Formula; Space group; Case; Theory; Remark; Result; lab value
Na6WN4; P6_3mc; -; HSE06 hybrid DFT; -; "computed smallest direct gap 2.68 eV; computed band gap in the presence of spin-orbit coupling 2.68 eV"; -
NiAu3Al8; Pm-3m; -; r2SCAN meta-GGA; -; "mass density 6.92 g/cm³; formation energy with respect to competing phases 11 meV atom⁻¹; cohesion energy 4.12 eV atom⁻¹; D(EF) 0.32 per eV per atom"; -
LaBiAl2O6; Cmc2_1; -; r2SCAN meta-GGA; -; "EST (hole) 0.40 eV; position of the hole polaron level relative to the valence band edge 1.13 eV"; -
Ra2P; I-42d; -; r2SCAN+D4; -; mean atomic volume 43.6 A^3/atom; -
NbO-type molybdenum mononitride(110) slab; -; -; r2SCAN meta-GGA; -; workfunction 4.09 eV; MoN (phase not stated): work function 5.33 eV (capacitor top electrode material)
Ti47VBeGe47; Pm; -; r2SCAN meta-GGA; the magnetic order is undecided; maximum on-site magnetic moment 0.28 μB; -
Li7BiS2; I4_1md; -; HSE06 with spin-orbit coupling; -; computed band gap 2.54 eV; -
Co21PdAl17Te2; R3m; -; r2SCAN meta-GGA; -; "mass density 6.86 g/cm³; formation energy with respect to competing phases 53 meV atom⁻¹; cohesion energy 4.54 eV atom⁻¹; D(EF) 0.35 per eV per atom"; -
Na7Mg8Au7HfSn3Sb2O28; P1; -; r2SCAN meta-GGA; -; bulk modulus K 116 GPa; -
Be2GaVN4; I-42m; -; r2SCAN meta-GGA; -; E_f -0.97 eV atom⁻¹; -
YRh5; P6/mmm; -; the RPA on the rivals' mixture (on r2SCAN's orbitals); -; energy relative to the competing phase assemblage in the random-phase approximation 134 meV atom⁻¹; -
Zr2Te5; Pmma; -; r2SCAN+rVV10; -; E_f -0.83 eV atom⁻¹; -
TbNb4S8; P6_3/mmc; -; r2SCAN meta-GGA; "4f moments left out; the magnetic order is undecided"; magnetic moment per atom 0.04 Bohr magnetons per atom; -
LiAg2CeF6; Fm-3m; -; HSE06 hybrid DFT; -; computed band gap 0.00 eV; -
PmCuO2; R-3m; -; r2SCAN meta-GGA; 4f moments left out; magnetic moment per atom 0.00 Bohr magnetons per atom; -
Sr2P7I; P2_13; -; r2SCAN meta-GGA; -; E_f -0.81 eV atom⁻¹; -
CsTaN2; I-42d; -; HSE06 hybrid DFT; -; "computed smallest direct gap 3.26 eV; computed band gap in the presence of spin-orbit coupling 3.14 eV"; CsTaN2 (Fd-3m): band gap 2.2 eV (powder, diffuse reflectance)
CaNi7Al8; R3m; -; r2SCAN meta-GGA; -; magnetic moment per atom 0.00 Bohr magnetons per atom; -
Y2Hf3; Pbcm; -; r2SCAN meta-GGA; the magnetic order is undecided; "maximum on-site magnetic moment 0.57 μB; saturation magnetic polarisation Js 0.01 T; absolute DOS spin polarization at EF 8 %; magnetic energy difference ΔE = E_other − EFM (lowest-energy other order) -1 meV per magnetic atom"; -
YAu3(111) slab; Cmcm; -; r2SCAN meta-GGA; -; γ_surf 1.08 J m⁻²; -
Ti9In4C6; P63/mmc; -; r2SCAN meta-GGA; -; magnetic moment per atom 0.00 Bohr magnetons per atom; -
SiTe4O4F20; I-4; (110) surface; r2SCAN+rVV10; -; ionisation energy 10.21 eV; -
Hf3TaNi4InSn3; P-42m; Vac_Ni^0, Ni-rich; r2SCAN meta-GGA; -; formation energy E_f 2.56 eV; -
ReN2H(0001) slab; P3m1; -; r2SCAN+rVV10; -; γ_surf 0.74 J m⁻²; -
BaSr3Ag4; Pm; (100) surface; r2SCAN meta-GGA; -; γ_surf 0.53 J m⁻²; -
Rb2HfO2(O2); C2/c; -; HSE06 hybrid DFT; -; "computed smallest direct gap 5.47 eV; computed band gap in the presence of spin-orbit coupling 5.41 eV"; -
B3AsO6; Cc; -; r2SCAN+rVV10; -; E_f -2.22 eV atom⁻¹; -
ZrInB; P-3m1; -; r2SCAN+rVV10; -; magnetic moment per atom 0.00 Bohr magnetons per atom; -
MgCdS2; P-4m2; -; the study of doping limits (r2SCAN, against HSE06's band edges); -; "p-type doping limit relative to the valence band maximum 0.26 eV; n-type pinning energy below the CBM -0.46 eV"; -
rock-salt zirconium carbide; -; -; r2SCAN meta-GGA; -; E_f -1.00 eV atom⁻¹; formation enthalpy -201.1 kJ/mol, or -1.042 eV/atom (298 K)
Ti7N8; Cmmm; -; r2SCAN meta-GGA; -; mean atomic volume 9.9 A^3/atom; -
TiVCN; P4/nmm; -; r2SCAN meta-GGA; -; "mass density 5.60 g/cm³; formation energy with respect to competing phases 46 meV atom⁻¹; cohesion energy 6.67 eV atom⁻¹; D(EF) 0.49 per eV per atom"; -